First-principles data

| compound | space group | case | functional | result | experiment |
|---|---|---|---|---|---|
| Eu2STe | P4/mmm, #123 | - | SevenNet-l3i5 (machine-learned potential) | V/N 30.9 Å3/atom | - |
| Hf6ReGa2 | P-62m | - | DFT-PBEsol | density of states N(E) averaged over approximately EF ± 0.2 eV 1.011 states/eV per atom | - |
| GeSi5C6 | P31m | +1% biaxial strain in the (10-10) plane | PET-OMat-S (machine-learned potential) | energy difference ΔE with respect to the unstrained lattice 3.466 meV per atom; mean biaxial stress (tension positive) 5.033 GPa | - |
| AlB7P8 | Imm2, #44 | at p = 1 GPa | GFN1-xTB (tight binding) | calculated bandgap 0.00 eV | - |
| cubic perovskite CaNbO3 | Pm-3m | - | PW91 | density of states N(E) averaged over approximately EF ± 0.2 eV 0.238 states/eV per atom | - |
| InGaAl2P4 | Cm, #8 | under biaxial strain of -4.5% in the (001) plane, other dimensions fixed | DFT-PBE | calculated lowest direct band-gap energy E_dir 1.601 eV | - |
| Lu2YSc3O9 | P3m1, #156 | (0001) plane strained biaxially by -1.5% | DFT-PBEsol | mh* (harmonic average over directions) 0.920 mₑ; energy difference ΔE with respect to the unstrained lattice 5.396 meV per atom; mean biaxial stress (tension positive) -4.710 GPa | - |
| BaPbSn2O6 | P4/mmm, #123 | [110]–[001] shear strain: +3.6% | PET-OMAD-S (machine-learned potential) | energy difference ΔE with respect to the unstrained lattice 4.512 meV per atom; shearing stress 2.900 GPa | - |
| HfZrS4 | P-4m2, #115 | - | HSE06@PBE | calculated bandgap 1.83 eV | - |
| rocksalt lead monoselenide | - | - | PET-MAD-S 1.6 (machine-learned potential) | V/N 29.6 Å3/atom | volume 28.45 Å³/atom (120 K, diffraction) |
| Ni | Im-3m | - | DFT (LDA) | density of states N(E) averaged over approximately EF ± 0.2 eV 1.666 states/eV per atom; ⟨vF⟩ 2.632 10⁵ m/s; electron spin polarization in an energy window around EF -66.59 %; largest on-site spin moment 0.555 Bohr magnetons; ΔE vs. FCC 110.5 meV per atom | Ni (fcc, Fm-3m): ordered moment 0.6 μB (for Ni, 0 K, neutron diffraction) |
| SnAsSe3 | - | sheet, uniaxially strained in-plane by +4.8%, normal to a shortest lattice vector, remaining dimensions unchanged | DFT-PBEsol | average nearest-neighbor distance 2.480 Å; z_max − z_min of the atomic positions 3.555 Å; shortest Se–neighbor distance in the first coordination shell 2.375 Å; first-shell Se bond distance (max.) 2.400 Å | - |